{"compound": "monoclinic ScIn2AlO6", "space_group": "C2/m, monoclinic", "system": "Mn incorporated on the Sc sublattice, 1 in 4", "method": "HSE06", "calculated widest gap near the Fermi level [eV]": 2.774, "calculated gap between filled and empty levels [eV]": 2.774, "net spin moment of the cell [μB]": 4, "largest spin moment on one atom [μB]": 3.519}
{"compound": "cubic ZnPb3Se4", "space_group": "Pm-3m, cubic", "method": "r2SCAN", "reflectance at 589 nm [%]": 48.70, "refractive index at 589 nm": 4.180, "extinction coefficient at 589 nm": 2.400, "refractive index at 193 nm": 1.062, "extinction coefficient at 193 nm": 1.601}
{"compound": "tetragonal Rb2MgMnF6", "space_group": "P4/mmm, tetragonal", "method": "rMS-RPBEl", "remark": "not the ground state", "largest spin moment on one atom [μB]": 4.624}
{"compound": "trigonal Ni7Cu2", "space_group": "P-31m, trigonal", "method": "PBEsol", "bulk modulus [GPa]": 216}
{"compound": "cubic Mn8LiCo15Si8", "space_group": "F-43m, cubic", "method": "LDA", "density of states within about 0.4 eV of the Fermi level [states/eV per atom]": 0.498, "spin polarisation near the Fermi level [%]": 31.17, "largest spin moment on one atom [μB]": 2.896}
{"compound": "MgLa2GeO6", "space_group": "R-3", "system": "Nb substituting for Ge, 1 in 4", "method": "r²SCAN+rVV10", "substitution energy [eV]": -1.71}
{"compound": "LaTiAlGe2", "space_group": "I-4m2", "method": "r2SCAN", "energy of formation [eV/atom]": -0.68}
{"compound": "monoclinic Co2NiB", "space_group": "C2, monoclinic", "system": "Fe incorporated on the Ni sublattice, 1 in 8", "method": "HISS", "density of states within about 0.4 eV of the Fermi level [states/eV per atom]": 0.182, "spin polarisation near the Fermi level [%]": 7.61, "net spin moment of the cell [μB]": 33.26, "largest spin moment on one atom [μB]": 3.186}
{"compound": "tetragonal HfRh6Ga", "space_group": "P4/mmm, tetragonal", "system": "neutral O at an interstitial site, 32-atom cell", "method": "r2SCAN", "largest shift of a host atom [Å]": 0.167}
{"compound": "orthorhombic RbKPt2O4", "space_group": "Amm2, orthorhombic", "system": "(0 1 0) surface plane, 9.5 Å film", "method": "PBEsol", "surface energy [J/m2]": 0.17}
{"compound": "HfTi2N", "space_group": "Cmmm", "system": "(100) surface, 6.8 Å film", "method": "PBEsol", "work function [eV]": 4.13}
{"compound": "tetragonal RbCaCl3 (rubidium calcium trichloride)", "space_group": "I4/mcm, tetragonal", "system": "(1 0 0) surface plane, 3.7 Å film", "method": "HSE06", "calculated smallest direct gap [eV]": 5.681}
{"compound": "tetragonal Ti2In5", "space_group": "P4/mbm, tetragonal", "system": "(1 0 0) surface plane, 5.0 Å film", "method": "HSE06", "density of states within about 0.2 eV of the Fermi level [states/eV per atom]": 0.957}
{"compound": "MgAg5Ga6", "space_group": "C2/m", "system": "neutral Ga vacancy (site 2 of 2), 36-atom cell", "method": "r2SCAN", "density of states within about 0.4 eV of the Fermi level [states/eV per atom]": 0.307}
{"compound": "hexagonal UIrSn", "space_group": "P-62m, hexagonal", "method": "r2SCAN", "density of states within about 0.2 eV of the Fermi level [states/eV per atom]": 0.833, "spin polarisation near the Fermi level [%]": 78.18, "largest spin moment on one atom [μB]": 2.152}
{"compound": "orthorhombic Li2CdGeS4", "space_group": "Fmm2, orthorhombic", "method": "PBEsol", "remark": "doubtful: it relaxed to a cell whose proportions differ from the given one's by over 8%", "hole mass (harmonic mean over directions) [m_e]": 0.792}
{"compound": "rock-salt stannous selenide", "system": "W incorporated on the Sn sublattice, 1 in 16", "method": "AM05", "remark": "doubtful: the moment doesn't fit the electron count, so bands are partly filled on this k-mesh", "net spin moment of the cell [μB]": 2.853, "largest spin moment on one atom [μB]": 1.823}
{"compound": "MoPtPd", "system": "(110) film, about 11 Å thick (on the ordered crystal's own axes), with Au for the outermost Pd", "method": "SG4", "density of states within about 0.2 eV of the Fermi level [states/eV per atom]": 0.709}
{"compound": "ZnGa2O4", "space_group": "I41/amd", "system": "Cr substituting for Zn, 1 in 4", "method": "PBEsol", "remark": "doubtful: two programs disagree under PBEsol", "largest spin moment on one atom [μB]": 3.454}
{"compound": "monoclinic ZnMoO4 (zinc molybdenum oxide)", "space_group": "P2/c, monoclinic", "system": "Ge incorporated on the O sublattice (2-fold site), 6.25% Ge", "method": "DD-PBE0", "calculated widest gap near the Fermi level [eV]": 1.888, "calculated gap between filled and empty levels [eV]": 1.888, "net spin moment of the cell [μB]": 2, "experiment": "undoped ZnMoO4 (wolframite, P2/c): band gap = 3.22 eV"}
{"compound": "rhombohedral NbW3Al2N6", "space_group": "R3, rhombohedral", "system": "C incorporated on the N sublattice (site 3 of 4), 5.56% C", "method": "r2SCAN", "remark": "doubtful: the cells may differ in a second way, such as a distortion that only some of them made, so their differences needn't come from the stated change", "density of states within about 0.4 eV of the Fermi level [states/eV per atom]": 0.256}
{"compound": "orthorhombic La2HfZrO7", "space_group": "Imma, orthorhombic", "system": "neutral Hf interstitial, 44-atom cell", "method": "HSE06", "calculated widest gap near the Fermi level [eV]": 2.983, "calculated gap between filled and empty levels [eV]": 2.418}
{"compound": "tetragonal ZrTiSi", "space_group": "I4/mmm, tetragonal", "system": "(0 0 1) surface plane, 22.0 Å film", "method": "PBEsol", "surface energy [J/m2]": 2.00}
{"compound": "orthorhombic CsAgSe4", "space_group": "P2_12_12_1, orthorhombic", "method": "PBEsol", "calculated band gap [eV]": 1.15, "experiment": "band gap = 1.63 eV (optical diffuse reflectance)"}
{"compound": "orthorhombic Pd6AgZn2", "space_group": "Fmmm, orthorhombic", "system": "(0 0 1) surface plane, 12.0 Å film", "method": "PBEsol", "density of states within about 0.2 eV of the Fermi level [states/eV per atom]": 0.651}
{"compound": "tetragonal YScN2", "space_group": "I4_1/amd, tetragonal", "system": "(0 0 1) surface plane, 11.6 Å film", "method": "MS2", "electron affinity [eV]": 2.95}
{"compound": "tetragonal Sr2AgGa3Ge4", "space_group": "P-4m2, tetragonal", "system": "neutral vacancy on the Ga sublattice (5-fold site), 30-atom cell, from the pure elements", "method": "r2SCAN", "remark": "doubtful", "defect formation energy [eV]": 0.67}
{"compound": "B2 CaCd", "method": "HISS", "volume [Å³/atom]": 29.0}
{"compound": "Th2Ge", "system": "(101)-oriented slab, about 12 Å thick, with Zn for the outermost Ge", "method": "r2SCAN", "work function [eV]": 3.06}
{"compound": "MgPt2In", "space_group": "I4/mmm", "system": "(100) surface, 8.3 Å film", "method": "HISS", "work function [eV]": 4.14}
{"compound": "monoclinic Na2CrF4", "space_group": "P2_1/c, monoclinic", "system": "(0 1 0) surface plane, 9.4 Å film", "method": "vdW-DF-C09", "electron affinity [eV]": 1.49}
{"compound": "trigonal Ge5Si", "space_group": "P31m, trigonal", "system": "As incorporated on the Si sublattice, 16.7% As", "method": "r2SCAN", "lattice constant a [Å]": 6.909, "lattice constant c [Å]": 6.534, "mean distance from the doped site to its 4 nearest neighbours [Å]": 2.504, "change in volume per atom [%]": 1.060}